- SnPbSi6 (R3m): DFT-PBEsol (remark: without LO-TO splitting) maximum zone-center phonon frequency (no LO-TO splitting) 438 cm-1
- w-BN (P63mc), +2% biaxial strain in the (11-20) plane: DFT-PBEsol (remark: without LO-TO splitting) maximum zone-center phonon frequency (no LO-TO splitting) 1091 cm-1 [measured: unstrained BN (hexagonal, AA' stacking, P63/mmc): highest zone-centre phonon = 1366 cm⁻¹ (Raman spectroscopy)]
- cubic NaTaO$_3$ (Pm-3m), +1.5% uniaxial strain along [001]: DFT-PBE (remark: without LO-TO splitting) maximum zone-center phonon frequency (no LO-TO splitting) 565 cm-1
- Al2AsSb (P4/mmm), at 1 GPa: DFT (r2SCAN) (remark: without LO-TO splitting) maximum zone-center phonon frequency (no LO-TO splitting) 285 cm-1
- B20 CoSi (P2$_1$3), -1% biaxial strain in the (001) plane: GFN1-xTB (tight binding) (remark: without LO-TO splitting) maximum zone-center phonon frequency (no LO-TO splitting) 429 cm-1 [measured: unstrained CoSi (B20 cubic, P213): highest zone-centre phonon = 423.4 cm⁻¹ (single crystal, 40 K, inelastic neutron scattering)]
- trigonal Te (P3$_1$21), +1% biaxial strain in the (0001) plane: PBE+D3(BJ) (remark: without LO-TO splitting) maximum zone-center phonon frequency (no LO-TO splitting) 128 cm-1 [measured: unstrained Te (P3221): highest zone-centre phonon = 142 cm⁻¹ (Raman)]
- tetragonal PbTiO$_3$ (P4mm), +2.4% biaxial strain in the (001) plane: DFT-PBEsol (remark: doubtful; without LO-TO splitting) maximum zone-center phonon frequency (no LO-TO splitting) 603 cm-1 [measured: unstrained PbTiO3 (tetragonal perovskite, P4mm): highest zone-centre phonon = 626.8 cm⁻¹ (ceramic, 300 K, unpolarised Raman)]
- Rb$_2$MgZnF$_6$ (P4/mmm): DFT-PBEsol (remark: without LO-TO splitting) maximum zone-center phonon frequency (no LO-TO splitting) 415 cm-1
- Ga$_2$TeSe (R3m): PBEsol+D3 (remark: without LO-TO splitting) maximum zone-center phonon frequency (no LO-TO splitting) 303 cm-1
- TiNbAl$_2$ (P4/mmm): DFT-PBE (remark: without LO-TO splitting) maximum zone-center phonon frequency (no LO-TO splitting) 304 cm-1
- NiSi$_2$ (Fm-3m): optB88-vdW (remark: without LO-TO splitting) maximum zone-center phonon frequency (no LO-TO splitting) 303 cm-1
- BaBeS$_4$ (P2$_1$/c): PET-MAD-S 1.6 (machine-learned potential) (remark: without LO-TO splitting) maximum zone-center phonon frequency (no LO-TO splitting) 455 cm-1